compound; symmetry; system; functional; remark; result; lab value
CoPdSi; F4̄3m; -; PET-OMat-S (machine-learned potential); without LO-TO splitting; highest phonon wavenumber at q = 0 (without LO–TO splitting) 360 cm-1; -
CaYCuAg; F4̄3m; -; rev-vdW-DF2; -; cell volume per atom 22.5 Å³/atom; -
K₂AuI; Fm3̄m; -; SevenNet-l3i5 (machine-learned potential); without LO-TO splitting; highest phonon wavenumber at q = 0 (without LO–TO splitting) 90 cm-1; -
Ba2RuTaO6; Fm-3m; -; LDA; -; net spin moment 0.09 μ_B/atom; -
Sr2AuP; R-3m; -; PET-MAD-S 1.6 (machine-learned potential); -; Debye temperature Θ_D from the average sound velocity 208.0 K; -
ScNi₂Si₂; I4/mmm; using the EuNi₂Si₂ cell parameters; OFR2; -; density of states within about 0.4 eV of the Fermi energy 0.686 states/eV per atom; -
ordered Si₂.₅Ge₁.₅C; R3m; under 8 GPa pressure; r²SCAN; -; density of states within about 0.2 eV of the Fermi energy 0.130 states/eV per atom; -
Ba2Sr2Li3AgAs4; Imm2; -; PET-MAD-S 1.6 (machine-learned potential); -; formation energy -1.14 eV atom⁻¹; -
Sc₂MnAgC; P4/mmm; under uniaxial strain of +1.5% in the [001] direction; PBEsol; -; calculated bandgap 0.00 eV; -
CoPt₇; I4/mmm; -; PBEsol; -; formation energy -0.03 eV atom⁻¹; -
Ag2CuAsTe4; I-4; +1% biaxial strain in the (110) plane; HSE06; -; cell volume per atom 30.3 Å³/atom; -
InBiV₂O₈; I4̄m2; -; r²SCAN+D3(BJ)-ATM; -; effective mass of electrons 2.95 m0; -
LiAgIn₂S₄; I4̄; -; AM05; -; formation energy -0.64 eV atom⁻¹; -
MgRuSn; Pmmm; using the MgRuGa cell parameters; PET-OMat-S (machine-learned potential); without LO-TO splitting; highest phonon wavenumber at q = 0 (without LO–TO splitting) 362 cm-1; -
BaSr₂S₃; Immm; -; HSE06; -; "calculated minimum direct energy gap 3.496 eV; hole eff. mass (directional harmonic avg.) 0.551 m0; Voigt–Reuss–Hill shear modulus 30.63 GPa; Young's modulus (Voigt–Reuss–Hill average) 75.92 GPa; ν_VRH 0.239; longitudinal sound velocity v_l (polycrystalline) 4.812 km/s"; -
YCo₄Ga; F4̄3m; under uniaxial strain of -1% in the [001] direction; rMS-RPBEl; -; net spin moment 0.75 μ_B/atom; unstrained YCo4Ga (alloy, P6/mmm): saturation moment per atom = 0.7167 μB (4 K, magnetisation to 9 T)